Q: What does r2SCAN give for I substituting for Se in La3Se4 (I-43d) (1 in 16)?
A: The average DOS within approximately ±0.4 eV of the Fermi level is 0.713 states/eV per atom.

Q: What does r2SCANh give for Ce<sub>2</sub>SO<sub>3</sub> (Pn-3m, #224)?
A: The calculated energy band gap is 2.3 eV.

Q: What does TASK give for K<sub>3</sub>ReH<sub>6</sub> (Fm-3m, #225)?
A: The maximum spin magnetic moment on a single atom is 2.047 Bohr magnetons.

Q: What does r2SCAN give for a two-dimensional crystal of Sn<sub>2</sub>ZnO<sub>3</sub> (Pmn2<sub>1</sub>, #31) (thickness of 2 layers)?
A: The hole conductivity effective mass (directional harmonic mean) is 1.716 m_e.

Q: What does HSE06 give for Pb<sub>Cu</sub> in wurtz-stannite Cu<sub>2</sub>CdSiS<sub>4</sub> (1/8 substitution)?
A: The calculated largest energy gap near the Fermi level is 2.114 eV and the calculated occupied-unoccupied gap is 0.000 eV.
In the lab, undoped Cu2CdSiS4 (orthorhombic, Pmn21) shows a band gap of 2.45 eV.

Q: What does PBEsol give for CrFeIr<sub>6</sub> (Pmma, #51) (remark: not the ground state)?
A: The average DOS within approximately ±0.4 eV of the Fermi level is 0.987 states/eV per atom, the spin polarization near E<sub>F</sub> is 10.51 % and the maximum spin magnetic moment on a single atom is 2.579 Bohr magnetons.

Q: What does r2SCAN give for Sc<sub>2</sub>SbSe (P-6m2, #187)?
A: The formation energy per atom is -1.5 eV/atom.

Q: What does vdW-DF2 give for a (100) slab of YMnSiN (P4/nmm, #129) (7.2 Å thin film)?
A: The work function Φ is 4.1 eV.

Task: estimate the PET-MAD-S 1.6 (machine-learned potential) result for Rh<sub>2</sub>PdZn<sub>3</sub> (P4/mmm, #123) (remark: without LO-TO splitting).
Answer: maximum zone-center phonon frequency (no LO-TO splitting) 222 cm⁻¹

Q: What does r2SCAN give for a (110) slab of Co<sub>3</sub>PdNi<sub>2</sub> (P4/mmm, #123) (5.3 Å thin film)?
A: The surface energy per unit area is 2.1 J/m2.

Q: What does PBEsol give for a (010) slab of MgHgS<sub>2</sub> (Cm, #8) (10.3 Å thin film)?
A: The calculated energy band gap is 1.7 eV.

Task: estimate the r2SCAN result for the (11-20) surface of Au3AgZn4 (R-3m) (4.4 Å film).
Answer: average nearest-neighbor distance 2.682 Å, extent of the slab's atomic coordinates along the surface normal 2.499 Å and minimum interatomic distance 2.647 Å

Q: What does PBEsol+DMFT give for Co<sub>4</sub>InSe<sub>8</sub> (F-43m, #216)?
A: The largest persistent d-electron local moment in the paramagnet is 0.123 Bohr magnetons and the largest instantaneous d-shell magnetic moment is 1.338 Bohr magnetons.

Task: estimate the HSE06 result for SrBiO<sub>3</sub> (C2/m, #12).
Answer: atomic volume 16 Å³/atom
Experiment gives SrBiO3 (P21/c) a volume of 15.38 Å³/atom (diffraction).

Q: What does r2SCAN+D3(BJ) give for HfZrMoS<sub>6</sub> (P312, #149)?
A: The bulk modulus K is 42 GPa.

Q: What does PBEsol give for Ca<sub>Mg</sub> (next to 12 Cu, 1 In and 3 Mg) in Mg<sub>3</sub>Cu<sub>8</sub>In (P3m1, #156) (1/9 substitution)?
A: The average DOS within approximately ±0.4 eV of the Fermi level is 0.370 states/eV per atom.

Task: estimate the HSEsol result for neutral V<sub>La</sub> in CaLa<sub>2</sub>Cu<sub>4</sub>Si<sub>4</sub> (Immm, #71) (33-site supercell).
Answer: average DOS within approximately ±0.4 eV of the Fermi level 0.359 states/eV per atom

Task: estimate the PBEsol result for neutral V<sub>S</sub> (site 2 of 4) in Cu<sub>4</sub>MnSi<sub>2</sub>S<sub>7</sub> (P1, #1) (28-site supercell).
Answer: calculated largest energy gap near the Fermi level 0.579 eV and calculated occupied-unoccupied gap 0.579 eV

Q: What does SCAN+rVV10 give for In<sub>Zn</sub> in Zn<sub>2</sub>WO<sub>4</sub> (C2/c, #15) (1/8 substitution) (remark: doubtful: it includes the strain energy of another functional's geometry)?
A: The ΔE<sub>sub</sub> is 0.5 eV.

Task: estimate the r2SCAN result for a (11-20) slab of Sc<sub>4</sub>SnC<sub>2</sub>Se (P-6m2, #187) (8.5 Å thin film).
Answer: surface energy per unit area 1.5 J/m2

Task: estimate the HSE06 result for W<sub>2</sub>Rh<sub>3</sub>Co<sub>3</sub> (P-6m2, #187).
Answer: average DOS within approximately ±0.4 eV of the Fermi level 0.348 states/eV per atom, spin polarization near E<sub>F</sub> 2.14 % and maximum spin magnetic moment on a single atom 1.837 Bohr magnetons

Q: What does LDA give for a (110) slab of KBaSb (F-43m, #216) (11.5 Å thin film)?
A: The E<sub>vac</sub> − E<sub>VBM</sub> is 3.2 eV.

Q: What does mTASK give for Pd<sub>2</sub>SiGeSe<sub>6</sub> (Cm, #8)?
A: The conduction-band effective mass is 0.49 m_e.

Task: estimate the PBEsol result for RuZnO<sub>4</sub> (P2/c, #13).
Answer: formation energy per atom -1.0 eV/atom